First-principles data

As measured, unstrained LuVO4 (I41/amd) has a highest zone-centre phonon of 899 cm⁻¹ (Raman). According to SevenNet-0+D3(BJ) (machine-learned potential), zircon lutetium orthovanadate ((001) in-plane biaxial strain of +1.6%) (remark: without LO-TO splitting) has a highest optical phonon frequency at Γ of 869 cm⁻¹.

At the r²SCAN level, ordered In0.5Ga0.5P0.5Sb0.5 in Pmn21 shows a mass density of 5.206 g/cm^3, a mean nearest-neighbor separation of 2.496 Å, a cell length a of 4.213 Å, a b lattice parameter of 8.600 Å, a lattice parameter c of 5.939 Å and a mean bond length between the P site and its 4 nearest neighbours of 2.471 Å.

According to PET-OMAD-S (machine-learned potential), LaPtAl3 in I4mm has a Voigt–Reuss–Hill shear modulus of 36.29 GPa, an E_VRH of 95.78 GPa, a second-order elastic constant C11 of 122.2 GPa, a second-order elastic constant C12 of 61.18 GPa, a second-order elastic constant C13 of 72.56 GPa and a second-order elastic constant C33 of 146.2 GPa.

According to TM, MnNi7 in Fm-3m ((001) in-plane biaxial strain of -2.25%) has a magnetization M of 1.0 μB/atom.